DFT results

| crystal | symmetry | system | theory | mean atomic volume [Å³/atom] | expt. |
|---|---|---|---|---|---|
| HgMo3Se6 | #164 | - | r2SCAN+rVV10 | 21 | - |
| Tl4PbTe3 | I4/mcm | - | r2SCAN+rVV10 | 32 | volume 31.96 Å³/atom (diffraction) |
| Zr6NbN8 | #38 | spin polarisation off | DFT-r2SCAN | 12 | - |
| K4Pd2PoSe2S | #8 | - | vdW-DF-cx | 28 | - |